Simulation summary

Q: What does HSEsol give for Y6WO12 (R-3, #148)?
A: The average volume per atom is 13.1 Å³ per atom.
In the lab, it shows a volume of 13.48 Å³/atom (diffraction).

Q: What does r²SCAN give for a rock-salt titanium nitride(100) slab (Fm-3m, #225)?
A: The adsorption energy of CO calculated with the r²SCAN functional is -0.749 eV.

Q: What does r2SCAN+U give for a SmCrGeO5(130) slab (Pbam, #55)?
A: The surface energy σ is 1.63 J m-2.

Q: What does r2SCAN, from the Fermi surface give for Mn4Ir7Ge6 (Im-3m, #229)?
A: The ⟨ωp⟩ is 2.60 eV.

Task: estimate the r²SCAN result for CaLaAlO4 (P212121).
Answer: magnetic moment per atom 0.00 μB/atom

Task: estimate the r2SCAN+rVV10 result for the (301) surface of Cs2Ba2(CO3)3 (I213) (remark: may be polar).
Answer: surface energy σ 0.60 J m-2

Q: What does r²SCAN give for a Ti5Al2Sn(001) slab (Fmmm, #69)?
A: The surface energy σ is 1.62 J m-2.

Task: estimate the r2SCAN+rVV10 result for Te4O9 (R-3, #148).
Answer: calculated band-gap energy 2.81 eV

Task: estimate the r²SCAN result for La8InBi5 (I-4, #82).
Answer: equilibrium crystal shape (ECS) elongation 1.01, Wulff shape flatness 1, weighted surface energy of the Wulff shape 0.77 J m-2, 5 nm particle formation energy -0.823 eV/atom and ECS sphericity 0.98

Q: What does r2SCAN+rVV10 give for Bi2GeSe4 (R3m)?
A: The calculated band-gap energy is 0.33 eV.

Task: estimate the r²SCAN result for Hf2NiGe2 (C2/m, #12).
Answer: calculated density 11.40 g/cc, formation energy ΔEcp relative to the most competing phases 24 meV per atom, cohesive energy of the solid 5.76 eV/atom and density of states at the Fermi level 0.52 per eV per atom

Q: What does r²SCAN give for the (001) surface of NaReO4 (sodium perrhenate) (I4_1/a, #88)?
A: The surface energy σ is 0.25 J m-2.

Task: estimate the r²SCAN result for MgTiN2 (Pnma, #62).
Answer: calculated density 3.64 g/cc, formation energy ΔEcp relative to the most competing phases 36 meV per atom and cohesive energy of the solid 5.52 eV/atom

Task: estimate the RPBE result for a Ti2NbPd(100) slab (Fm-3m, #225) (slab: large).
Answer: ΔE_S (RPBE) -3.639 eV

Q: What does r²SCAN give for a neutral missing Na atom in NaAuTe (P6_3/mmc, #194)?
A: The vacancy-induced Δμ_tot is 0.00 Bohr magnetons.

Q: What does r2SCAN+D4 give for a BiOS(107) slab (I4/mmm, #139) (remark: may be polar)?
A: The surface energy σ is 0.65 J m-2.